DFT results

SrMg5P4 (P-3m1)
functional: HSE03
calculated lowest direct bandgap: 2.467 eV

R-Nb₂O₅, ε_biax = +1.5% in the (100) plane
functional: DD-r2SCANH
calculated lowest direct bandgap: 5.455 eV
lab value: unstrained Nb2O5 (orthorhombic T-phase, Pbam): band gap = 3.42 eV (powder, UV-vis spectroscopy)

AlIn₄PAs₄ (Cm, monoclinic), ε_biax = +2% in the (001) plane
functional: HSE06
calculated lowest direct bandgap: 0.805 eV

Zn₄CdO₅ (Immm, orthorhombic), +4.5% axial strain along [010] at fixed cross-section
functional: HSE06
calculated lowest direct bandgap: 1.684 eV